Crystal & Symmetry & Case & Theory & Remark & Result & expt. \\
\hline
monoclinic Cd₂Mn₃O₈ & #12 & - & PET-OMat-S (machine-learned potential) & not the ground state & volume 11.9 Å³ per atom & volume = 11.22 Å³/atom (diffraction) \\
monoclinic Zr₃Ni₂Si₄ & #12 & neutral Zr vacancy defect (12-fold site), 27-atom cell, from the pure elements & HSE06 & doubtful: it includes the strain energy of another functional's geometry & formation energy 4.43 eV & - \\
triclinic CsRbK₂PdPtTe₄ & #1 & - & SCAN+rVV10 & doubtful: it includes the strain energy of another functional's geometry & energy of mixing from CsRbK2Pt2Te4 and CsRbK2Pd2Te4 in the C2 structure 2.101 meV/atom & - \\
hexagonal YPt₂Al & #194 & - & PBEsol & without LO-TO splitting & highest zone-center phonon frequency 305 cm⁻¹ & - \\
orthorhombic MnGaB & #65 & (110)-oriented surface, 8.3 Å film & HSEsol & - & net magnetic moment 0.86 μB per atom & - \\
triclinic TlHSnF₆ & #1 & In at the Sn position, 1 in 4 & PBEsol & - & mean distance from the doped site to its 6 nearest neighbours 2.104 Å; change in volume per atom 4.088 % & - \\
rhombohedral Fe₃CuSb₁₂ & #148 & - & LDA & - & density of states within about 0.4 eV of the Fermi level 0.672 states/eV per atom; spin polarisation near the Fermi level -26.07 %; largest spin moment on one atom 0.372 μB & - \\
orthorhombic NbRhNi & #38 & (010)-oriented surface, 5.4 Å film & r2SCAN+rVV10 & doubtful: the cell's symmetry or starting geometry may have kept it from a lower structure & surface energy 3.05 J/m² & - \\